{"formula": "LaNaOS", "sg": "P4/nmm", "xc": "PBEsol", "cell volume per atom [Å3/atom]": 19.4}
{"formula": "SbBN2", "sg": "P-3m1", "xc": "rev-vdW-DF2", "cell volume per atom [Å3/atom]": 14.0}
{"formula": "BiFeO3", "sg": "R3m", "xc": "PBEsol", "cell volume per atom [Å3/atom]": 11.7, "observed": "BiFeO3 (R3c): volume = 12.40 Å³/atom (10 K, diffraction)"}
{"formula": "Cd2VO4", "sg": "P4322", "xc": "PBE+U", "cell volume per atom [Å3/atom]": 13.4}
{"formula": "Ga4SSe3", "sg": "P3m1", "xc": "MACE-MPA-0+D3(BJ) (machine-learned potential)", "cell volume per atom [Å3/atom]": 23.9}
{"formula": "InO5V2", "sg": "Pmmn", "xc": "PBE+U", "cell volume per atom [Å3/atom]": 12.9}
{"formula": "HfNb2O8Zr", "sg": "Amm2", "case": "-1% biaxial strain in the (001) plane", "xc": "r²SCAN", "cell volume per atom [Å3/atom]": 10.7}
{"formula": "LiTi", "sg": "P4/nmm", "xc": "r²SCAN", "cell volume per atom [Å3/atom]": 18.6}
{"formula": "NiAs-type IrSn", "xc": "PW91", "cell volume per atom [Å3/atom]": 20.1, "observed": "volume = 19.05 Å³/atom (diffraction)"}
{"formula": "CuZr", "sg": "Cm", "case": "+2.4% uniaxial strain along [100]", "xc": "PBEsol", "cell volume per atom [Å3/atom]": 17.0}
{"formula": "CdMgO3Zn", "sg": "Cm", "case": "+2% uniaxial strain along [001]", "xc": "PBEsol", "cell volume per atom [Å3/atom]": 13.2}
{"formula": "CdMg2O4Zn", "sg": "P4mm", "case": "-0.8% uniaxial strain along [110]", "xc": "PW91", "cell volume per atom [Å3/atom]": 11.0}
{"formula": "Mg2PbTe6Zn3", "sg": "P3m1", "xc": "PBEsol", "cell volume per atom [Å3/atom]": 32.2}
{"formula": "Pt2SSeTe2", "sg": "P3m1", "xc": "rev-vdW-DF2", "cell volume per atom [Å3/atom]": 21.8}
{"formula": "LuAl3O6", "sg": "R3", "case": "+2.25% biaxial strain in the (11-20) plane", "xc": "PBE", "cell volume per atom [Å3/atom]": 10.2}
{"formula": "HfZr", "sg": "P-6m2", "case": "+3% biaxial strain in the (0001) plane", "xc": "PBE", "cell volume per atom [Å3/atom]": 23.8}
{"formula": "In2GaAs2Sb", "sg": "Imm2", "case": "+0.75% biaxial strain in the (001) plane", "xc": "PBE", "cell volume per atom [Å3/atom]": 30.0}
{"formula": "CdPtSe2", "sg": "P-3m1", "xc": "SevenNet-0 (machine-learned potential)", "cell volume per atom [Å3/atom]": 26.9}
{"formula": "InN4ScY2", "sg": "R3m", "case": "-1.2% biaxial strain in the (11-20) plane", "xc": "PET-MAD-S 1.6+D3(BJ) (machine-learned potential)", "cell volume per atom [Å3/atom]": 12.9}
{"formula": "VOF3", "sg": "Pnc2", "case": "-1.5% biaxial strain in the (100) plane", "xc": "PBE+D3(BJ)", "cell volume per atom [Å3/atom]": 13.4, "observed": "unstrained VOF3 (P21/c): volume = 13.02 Å³/atom (183 K, diffraction)"}
{"formula": "rutile-type F2Fe", "xc": "PBEsol", "cell volume per atom [Å3/atom]": 11.8, "observed": "volume = 12.16 Å³/atom (diffraction)"}
{"formula": "I2N2NbSc", "sg": "P-6m2", "xc": "PBEsol", "cell volume per atom [Å3/atom]": 19.3}
{"formula": "Li2BiCl5", "sg": "I4/m", "xc": "LDA", "cell volume per atom [Å3/atom]": 22.7}
{"formula": "NbSi2V", "sg": "Pmmm", "xc": "PBEsol", "cell volume per atom [Å3/atom]": 14.1}